First-principles data

| Formula | Symmetry | System | Method | Remark | Result | experimental value |
|---|---|---|---|---|---|---|
| Si$_{5}$C | P$\bar{6}$m2, no. 187 | under uniaxial strain of -1% in the [1$\bar{1}$00] direction | SCAN | - | calculated band gap E$_{g}$ 0.00 eV | - |
| cubic Hf$_{3}$N$_{4}$ | - | under uniaxial strain of -3% in the [110] direction | HISS | - | lowest optical phonon frequency at Γ (imaginary shown as negative) 97.55 1/cm | - |
| Sn2Ge3SeTe4 | R3m | -2.4% biaxial strain in the (11-20) plane | r2SCAN+rVV10 | - | lowest optical phonon frequency at Γ (imaginary shown as negative) 31.78 1/cm | - |
| BeLi$_{2}$SiTe$_{4}$ | I$\bar{4}$, no. 82 | - | SG4 | doubtful: it includes the strain energy of another functional's geometry | E$_{f}$ -0.43 eV/atom | - |
| Zn2ZrO4 | C2/m | - | revTPSS | - | calculated band gap E$_{g}$ 2.94 eV | - |
| CsMg4PAs2 | P4/mmm | - | HSE06 | without LO-TO splitting | highest-frequency Γ mode without LO–TO splitting 324 1/cm | - |
| MoAl | Cmmm | - | MS1 | - | E$_{f}$ -0.14 eV/atom | - |
| GaAl3P2Sb2 | Cm | - | HSEsol+SOC | - | calculated band gap E$_{g}$ 1.12 eV | - |
| Au$_{2}$Mn | I4/mmm, no. 139 | - | HSE06 | - | E$_{f}$ -0.34 eV/atom | - |
| GaIr$_{2}$Ti | I4/mmm, no. 139 | - | MS1 | - | DOS within ~0.2 eV of E$_{F}$ 0.238 states/eV per atom; average electron speed at the Fermi level 7.668 10⁵ m/s | - |
| Ca3TaO4 | P2/c | - | SevenNet-l3i5 (machine-learned potential) | without LO-TO splitting | highest-frequency Γ mode without LO–TO splitting 578 1/cm | - |
| Cr$_{2}$FeS$_{4}$ | C2/m, no. 12 | under biaxial strain of -1.6% in the (001) plane | r2SCAN | - | lattice constant a 11.47 angstrom; lattice parameter b 3.117 angstrom; lattice constant c 5.710 angstrom; density 5.173 g/cm^3; mean NN distance 2.230 angstrom; minimum first-shell coordination distance d$_{min}$ of S 2.212 angstrom | Cr2FeS4 (C2/m): a = 12.84, b = 3.44, c = 5.94 Å (X-ray diffraction, on the paper's own axes); unstrained Cr2FeS4 (Cr3S4 type, C2/m): density 4.19 g/cm³ |
| AgIrW$_{2}$ | Pmmm, no. 47 | - | rSCAN | - | DOS within ~0.2 eV of E$_{F}$ 0.522 states/eV per atom; average electron speed at the Fermi level 4.772 10⁵ m/s | - |
| AlIn$_{3}$As$_{3}$N | R3m, no. 160 | - | HSE06 | - | DOS within ~0.2 eV of E$_{F}$ 0.043 states/eV per atom | - |
| NaH$_{3}$N$_{3}$C$_{3}$O$_{3}$Cl | R3m, no. 160 | (0001)-plane biaxial strain: -2.25%, cell clamped out of plane | PBEsol | - | ε(0) 4.3 | - |
| CsGeO$_{6}$I | P312, no. 149 | - | PBEsol | - | bulk modulus K 57 GPa | - |